Simulation summary

Formula  Symmetry  System  Method  Remark  V/N [Å³/atom]  observed
C8H10N14O4  P-1  -  rVV10  -  9.7  volume 9.96 Å³/atom (150 K, diffraction)
Li2BaSiSTeSe2  Cm  -  AM05  -  25.9  -
Cu2HgTiS4  I-42m  -  PBEsol  -  19.8  -
Lu3FeO6  Cmc2_1  -  PET-OMat-S (machine-learned potential)  -  12.6  -
URe2  Fd-3m  -  HSE06  doubtful  18.2  URe2 (P63/mmc): volume 18.24 Å³/atom (diffraction)
LuAuO2  R-3m  -  SevenNet-l3i5 (machine-learned potential)  -  15.9  -
Zn6MnO8  Fm-3m  -  PBEsol  -  10.1  -
RhCu  Pm-3m  -  PET-OMat-S (machine-learned potential)  -  13.1  -
IrCuZn6  Pmm2  -  r2SCAN+rVV10  -  13.3  -
In6P4SbAs  C222  -  vdW-DF-C09  -  27.9  -
C14H24Si2  C2/m  -  HSE06+D3  -  9.8  volume 10.27 Å³/atom (173 K, diffraction)
BaZnO2  P3121  -  HSE06  -  16.9  volume 16.84 Å³/atom (diffraction)
Sr2Ti2SnO8  C2/m  -  r2SCAN+rVV10  -  13.8  -
Y2Pt3Pd3  Pmmm  -  PBEsol  -  16.7  -
Sn2HfO4  P4_2/mbc  -  PBEsol  -  17.0  -
Hf2ZrSnS8  P1  at a pressure of 1.5 GPa  rev-vdW-DF2  -  21.6  -
RuCu3Al3  R3m  [11-20] axis strained uniaxially by +1%  HSE06  -  13.8  -
Ag3In4Sn  P4mm  -  PBEsol  -  21.4  -
Zr2SeS  Aem2  -  PET-OMat-S (machine-learned potential)  -  19.5  -
RbSrCl3  R-3  -  r2SCAN  -  36.3  -
Au5Zn3  P4/mmm  at 10 GPa  r2SCAN  -  15.2  -
Tl2LiMnH6  P-3m1  -  LDA  -  10.8  -
NaRhBr6  R-3  -  PBEsol  -  26.4  -
MnRh5Cu2  I4/mmm  (100)-plane biaxial strain: +1.6%  PET-OMat-S (machine-learned potential)  -  13.6  -